Within TPSS, W2Mo2CrC5 (Amm2) (remark: doubtful: it includes the strain energy of another functional's geometry) is found to have a formation energy per atom of -0.16 eV/atom. Within DFT-LDA, TbTeF (P4/nmm) is found to have a density of states within about 0.2 eV of the Fermi energy of 4.112 states/eV per atom, a spin polarization around the Fermi energy of -97.44 % and a largest single-site spin moment (m_max) of 5.782 Bohr magnetons. BaSiN2 (I-42d) was studied in r²SCAN (remark: doubtful: two programs disagree under PBEsol), where its CBM effective mass equals 0.77 mₑ. Within PET-OMat-S (machine-learned potential), Pt2Al3 (P-3m1) (-1.2% strain applied along the [0001] axis) is found to have a strain energy of 1.660 meV/atom and an axial stress under uniaxial loading (tensile positive) of -2.767 GPa. CrAu2 (I4/mmm) (+1.2% uniaxial strain along [001]) was studied in MACE-MPA-0 (machine-learned potential), where its strain energy equals 0.765 meV/atom and its axial stress under uniaxial loading (tensile positive) equals 1.135 GPa. AuCu4Ag2In2 (C2/m) was studied in PET-OMat-S (machine-learned potential), where its volume equals 16.1 A^3/atom. C9H5F3MoO3 (P1) (under 2 GPa) was studied in HSE06+D3(BJ) (remark: without LO-TO splitting), where its highest optical phonon frequency at Γ equals 3322 cm^-1. In experiments on C9H5F3MoO3 (P1) at ambient pressure, the highest zone-centre phonon is 3126 cm⁻¹ (ATR infrared spectroscopy). A sheet of GeSeTe (+0.5% biaxial strain in its plane) was studied in r²SCAN (remark: without LO-TO splitting), where its highest optical phonon frequency at Γ equals 244 cm^-1. Li2PbCrO4 (I-42m) was studied in HSE, where its ρ_calc equals 5.788 g/cm3, its mean NN distance equals 1.928 Å, its unit-cell parameter a equals 5.265 Å, its cell parameter along the c axis equals 6.977 Å and its average distance from the Pb site to its 8 nearest neighbors equals 2.677 Å. Within GGA-PBEsol, FrCrTe2 (R-3m) is found to have a formation energy per atom of -0.44 eV/atom. Within SCAN, zinc-blende CdSe (F-43m) is found to have an orientationally averaged effective hole mass (harmonic average) of 0.214 mₑ. Experimentally, CdSe (P63mc) has a hole mass of 0.6 m_e. Within EAM (force field), PdTi (Pm-3m) (under 16 GPa) is found to have a volume of 15.4 A^3/atom. In experiments on PdTi (Pm-3m) at ambient pressure, the volume is 16.08 Å³/atom (diffraction). Within r²SCAN, Mg2RuH6 (Fm-3m) (+2% uniaxial strain along [111], other dimensions held) is found to have a strain energy of 1.288 meV/atom and an axial stress under uniaxial loading (tensile positive) of 2.926 GPa. Au6Pt5 (Immm) was studied in GGA-PBEsol, where its formation energy per atom equals 0.14 eV/atom. Cu2CdHfSe4 (Fmm2) was studied in r²SCAN, where its volume equals 24.3 A^3/atom. ordered SnS0.2Se0.6Te0.2 (I4mm) (under 1 GPa) was studied in HSE (remark: doubtful: the gap is so narrow that the bands may be crossed or inverted), where its calculated direct band gap equals 0.194 eV.